{"compound": "W5Mo", "space_group": "Cmmm, orthorhombic", "method": "EAM (force field)", "volume [Å³/atom]": 15.8}
{"compound": "PbSO3 (lead(II) sulfite)", "space_group": "Pnma, orthorhombic", "method": "DFT-PBEsol", "volume [Å³/atom]": 14.6, "measured": "PbSO3 (P21/m): volume = 14.77 Å³/atom (diffraction)"}
{"compound": "Li4Mg4As3P", "space_group": "P-43m, cubic", "method": "rev-vdW-DF2", "volume [Å³/atom]": 19.3}
{"compound": "Sr2Al3InS8", "space_group": "Pm, monoclinic", "method": "PET-OMat-S+D3(BJ) (machine-learned potential)", "volume [Å³/atom]": 23.5}
{"compound": "MgSc7", "space_group": "P-6m2, hexagonal", "method": "DFT (LDA)", "volume [Å³/atom]": 22.4}
{"compound": "Ca3MgOF6", "space_group": "Pmn21, orthorhombic", "method": "DFT-PBEsol", "volume [Å³/atom]": 13.3}
{"compound": "TaVN2", "space_group": "P-6m2, hexagonal", "method": "SevenNet-0 (machine-learned potential)", "volume [Å³/atom]": 10.3}
{"compound": "Al4AsP3", "space_group": "P-43m, cubic", "method": "PET-OMAD-S (machine-learned potential)", "volume [Å³/atom]": 21.0}
{"compound": "zircon-type scandium orthophosphate", "space_group": "I41/amd, tetragonal", "method": "SevenNet-0 (machine-learned potential)", "volume [Å³/atom]": 10.8, "measured": "volume = 10.43 Å³/atom (diffraction)"}
{"compound": "NbAsBr", "space_group": "Cm", "method": "DFT-PBE", "remark": "doubtful: the cells may differ in a second way, such as a distortion that only some of them made, so their differences needn't come from the stated change", "volume [Å³/atom]": 24.2}
{"compound": "Au (gold)", "space_group": "Fm-3m, cubic", "method": "MACE-MPA-0 (machine-learned potential)", "volume [Å³/atom]": 18.1, "measured": "volume = 16.88 Å³/atom (293 K, diffraction)"}
{"compound": "ZrSnGeSiO8", "space_group": "Pm", "method": "DFT-PBEsol", "volume [Å³/atom]": 10.5}
{"compound": "AgCu2Al3", "space_group": "P2/m, monoclinic", "method": "DFT-PBEsol", "volume [Å³/atom]": 14.2}
{"compound": "In4NPAs2", "space_group": "P1", "method": "DFT-PBE", "volume [Å³/atom]": 25.5}
{"compound": "Al2AsP", "space_group": "P-4m2, tetragonal", "method": "DFT-PBEsol", "volume [Å³/atom]": 21.7}
{"compound": "NaBa2O6Cl", "space_group": "Fm-3m, cubic", "method": "MACE-MPA-0 (machine-learned potential)", "volume [Å³/atom]": 15.5}
{"compound": "SiO2 (silicon dioxide)", "space_group": "I41/amd, tetragonal", "method": "BKS (force field)", "volume [Å³/atom]": 8.2, "measured": "SiO2 (P3121): volume = 12.58 Å³/atom (diffraction)"}
{"compound": "Li2TaNbO6", "space_group": "R3", "method": "DFT-PBE", "volume [Å³/atom]": 10.8}
{"compound": "InGaNAs", "space_group": "P3m1, trigonal", "method": "PET-MAD-S 1.6 (machine-learned potential)", "volume [Å³/atom]": 19.0}
{"compound": "Al2Cu", "space_group": "P2/m", "method": "EAM (force field)", "volume [Å³/atom]": 15.2, "measured": "Al2Cu (I4/mcm): volume = 14.96 Å³/atom (diffraction)"}
{"compound": "YSc2In3AlGaN8", "space_group": "Cm, monoclinic", "method": "PET-OMAD-S (machine-learned potential)", "volume [Å³/atom]": 11.5}
{"compound": "alpha-gallium(III) nitride", "method": "DFT-PBEsol", "volume [Å³/atom]": 11.4, "measured": "volume = 11.52 Å³/atom (diffraction)"}
{"compound": "In2BrI", "space_group": "C2/m, monoclinic", "method": "DFT-PBEsol", "volume [Å³/atom]": 32.6}
{"compound": "Ruddlesden-Popper Sr2ZrO4", "method": "DFT-r2SCAN", "volume [Å³/atom]": 15.5}
{"compound": "NiAgCu2", "space_group": "P3m1, trigonal", "method": "DFT-r2SCAN", "volume [Å³/atom]": 12.7}
{"compound": "Ni3Al4", "space_group": "C2/m, monoclinic", "method": "DFT-PBEsol", "volume [Å³/atom]": 14.0}
{"compound": "Cd2Hg2SSe3", "space_group": "Pm", "method": "MACE-MPA-0 (machine-learned potential)", "volume [Å³/atom]": 29.6}
{"compound": "Zn4S3O", "space_group": "P-43m, cubic", "method": "PET-OMAD-S+D3(BJ) (machine-learned potential)", "volume [Å³/atom]": 16.7}
{"compound": "CsSnIBr2", "space_group": "P4/mmm", "method": "rSCAN", "volume [Å³/atom]": 42.8}
{"compound": "SrBi2O6", "space_group": "P-31m, trigonal", "method": "DFT-PBEsol", "volume [Å³/atom]": 16.0, "measured": "volume = 15.77 Å³/atom (diffraction)"}
{"compound": "Al4As2PSb", "space_group": "Pm, monoclinic", "method": "DFT-PBEsol", "volume [Å³/atom]": 23.8}
{"compound": "CuGaSSe", "space_group": "P3m1, trigonal", "method": "DFT-PBEsol", "volume [Å³/atom]": 20.3}